{"compound": "BaAlSiH", "space_group": "P3m1, No. 156", "system": "+0.5% biaxial strain in the (0001) plane", "method": "rSCAN", "remark": "doubtful", "hole mass (harmonic mean over directions) [m_e]": 0.820}
{"compound": "Sc4SeS5", "system": "isolated sheet", "method": "GGA-PBE", "calculated band gap [eV]": 1.29}
{"compound": "Cd2Zn3Se4Te", "space_group": "Imm2, No. 44", "system": "+1.5% biaxial strain in the (001) plane", "method": "HSEsol", "calculated smallest direct gap [eV]": 1.301}
{"compound": "ScAl2B2N5", "space_group": "R3m, No. 160", "method": "GGA-PBEsol", "volume [Å³ per atom]": 9.3}
{"compound": "RuCu4Al7", "space_group": "Pmmm", "method": "MACE-MPA-0 (machine-learned potential)", "formation energy [eV per atom]": -0.15}
{"compound": "Cs2PdF6", "space_group": "Fm-3m, No. 225", "experimental value": "volume = 20.25 Å³/atom (diffraction)", "method": "GGA-PBEsol", "volume [Å³ per atom]": 19.9}
{"compound": "Zr6FeTeS", "space_group": "P-6, No. 174", "method": "GGA-PBEsol", "formation energy [eV per atom]": -0.72}
{"compound": "Sc3V3N8", "space_group": "P-6, No. 174", "method": "PET-OMAD-S (machine-learned potential)", "elastic constant C44 [GPa]": 22.25, "Poisson's ratio (Hill average)": 0.457}
{"compound": "RuIrGeSi", "space_group": "P4mm, No. 99", "system": "-0.5% biaxial strain in the (001) plane", "method": "r²SCAN", "volume [Å³ per atom]": 13.4}
{"compound": "FeCo2NiB2", "space_group": "Fmm2, No. 42", "system": "-1% biaxial strain in the (100) plane", "method": "GGA-PBEsol", "longest distance from B to its first shell of neighbours [Å]": 2.117, "strain normal to the (100) plane [%]": 1.075}
{"compound": "hexagonal WC", "space_group": "P-6m2", "method": "r²SCAN", "density of states within about 0.2 eV of the Fermi level [states/eV per atom]": 0.151, "mean Fermi velocity [10⁵ m/s]": 5.427}
{"compound": "HfZr", "space_group": "P-6m2", "system": "+2% biaxial strain in the (0001) plane", "method": "SevenNet-l3i5 (machine-learned potential)", "remark": "without LO-TO splitting", "highest zone-center phonon [cm⁻¹]": 118}
{"compound": "BeZn3Hg3S7", "space_group": "R3m", "method": "DFT-LDA", "electron effective mass [electron masses]": 0.08}
{"compound": "K2CuBiBr6", "space_group": "Fm-3m, No. 225", "method": "PBE0", "calculated smallest direct gap [eV]": 3.432}
{"compound": "K5SnAs3", "space_group": "P21/c, No. 14", "system": "+0.5% biaxial strain in the (001) plane", "method": "GGA-PBEsol", "calculated smallest direct gap [eV]": 0.582}
{"compound": "Zr3SiO8", "space_group": "P2/m, No. 10", "method": "GGA-PBEsol", "electron effective mass [electron masses]": 0.68}
{"compound": "GdCo4Al", "space_group": "P6/mmm", "method": "PBE+U", "volume [Å³ per atom]": 14.4}
{"compound": "orthorhombic MgSiN2", "space_group": "Pna21", "experimental value": "MgSiN2 (Pna21): smallest direct gap = 6.35 eV (film, optical transmittance)", "method": "HSE06@PBE", "calculated smallest direct gap [eV]": 5.778}
{"compound": "SnSi2Ge3", "space_group": "Imm2, No. 44", "system": "+1% uniaxial strain along [001], other dimensions held", "method": "r²SCAN", "energy relative to the unstrained cell [meV/atom]": 0.789, "uniaxial stress, positive in tension [GPa]": 1.252}
{"compound": "SnAu3", "space_group": "I4/mmm, No. 139", "method": "GGA-PBEsol", "remark": "without LO-TO splitting", "highest zone-center phonon [cm⁻¹]": 127}
{"compound": "wurtzite GaP", "space_group": "P63mc", "experimental value": "GaP (cubic, F-43m): bulk modulus = 89 GPa", "method": "SCAN", "bulk modulus [GPa]": 92}
{"compound": "Bi2FeAlO6", "space_group": "R3, No. 146", "method": "vdW-DF-C09", "remark": "doubtful: it includes the strain energy of another functional's geometry", "formation energy [eV per atom]": -1.84}
{"compound": "RuNiCuAl", "space_group": "P4mm, No. 99", "system": "-1% uniaxial strain along [001]", "method": "RPBE", "volume [Å³ per atom]": 12.8}
{"compound": "Cu6AlGa", "space_group": "Pmm2, No. 25", "system": "at 15 GPa", "method": "GGA-PBEsol", "density of states within about 0.2 eV of the Fermi level [states/eV per atom]": 0.291}